First-principles data

* I8Br3Cl in P1, No. 1: r2SCAN+D3(BJ) V/N 41 Å^3/atom
* RbK2H2F in I4/mmm, No. 139: optB88-vdW V/N 22 Å^3/atom
* Ba5P4 in Cmce, No. 64, (001)-plane biaxial strain: +3%: r2SCAN meta-GGA V/N 34 Å^3/atom; vs experimental value: unstrained Ba5P4 (Pnma): volume = 32.10 Å³/atom (diffraction)
* Ir2CuNi in I-4m2, No. 119: PET-OMat-S (machine-learned potential) V/N 13 Å^3/atom
* In2AlGaSe4 in I-42m: SCAN+rVV10 V/N 25 Å^3/atom
* GeSi2N4 in Fd-3m, at 7.5 GPa: r2SCAN meta-GGA V/N 9 Å^3/atom
* BiF3 (bismuth(III) fluoride) in Cmcm, No. 63: vdW-DF-C09 V/N 14 Å^3/atom; vs experimental value: BiF3 (Fm-3m): volume = 12.10 Å³/atom (295 K, diffraction)
* Mg2STe in I-42d, No. 122: PET-OMAD-S+D3(BJ) (machine-learned potential) V/N 26 Å^3/atom